First-principles data

When intermetallic W₇Mo (R3̄m) is calculated with DFT-PBEsol, the ΔH_f is 0.00 eV atom⁻¹.
When a Ge substitutional on P in magnesium phosphide Mg₃P₂ (P3̄m1) is calculated with r2SCAN+rVV10, against HSE06's band edges, the depth of the deepest CTL from the closest band edge is 0.52 eV, the ionisation energy ΔE_D of the germanium donor is 1.72 eV and the germanium acceptor binding energy relative to the top of the valence band is 0.52 eV.
Experiment gives BaCr2O4 (orthorhombic) a density of 4.9 g/cm³. We ran r2SCAN+U on the barium chromium oxide BaCr₂O₄ (Pmmn) and found that its ρ_calc is 5.37 g/cm³ and its formation energy ΔE_cp relative to the most competing phases is -64 meV per atom.
We ran an optimally tuned hybrid with spin-orbit coupling on smithsonite (ZnCO₃) (R3̄c) and found that its calculated VBM–CBM gap is 7.30 eV.
When the (001) surface of calcium cadmium arsenide Ca₂CdAs₂ (Cmc2₁) is calculated with r2SCAN+rVV10 (remark: may be polar), the specific surface energy is 0.89 J m⁻².
When the (210) surface of intermetallic Nb₃Ir (Pm3̄n) is calculated with DFT-r2SCAN, the work function is 4.12 eV.
When the barium lead oxide BaPb₃O₄ (P6̄2c) is calculated with DFT-HSE06, the calculated minimum direct energy gap is 2.92 eV and the calculated SOC-corrected band gap is 2.85 eV.
We ran DFT-r2SCAN on the (211) surface of intermetallic TiW₃₁ (Fm3̄m) and found that its specific surface energy is 3.73 J m⁻².
We ran DFT-r2SCAN on beta-Ge3N4 (P63/m) and found that its net magnetization is 0.00 Bohr magnetons per atom.
As measured, LiCa2Ge3 (Pnnm) has a volume of 22.54 Å³/atom (diffraction). When the lithium calcium germanide LiCa₂Ge₃ (Pnnm) is calculated with DFT-r2SCAN, the V/N is 22.3 Å^3/atom.
When Nd2CuIn3 (P3m1) is calculated with DFT-r2SCAN, the V/N is 25.4 Å^3/atom.
When the (110) surface of In2V2O7 (C2/m) is calculated with DFT-r2SCAN, the specific surface energy is 0.90 J m⁻².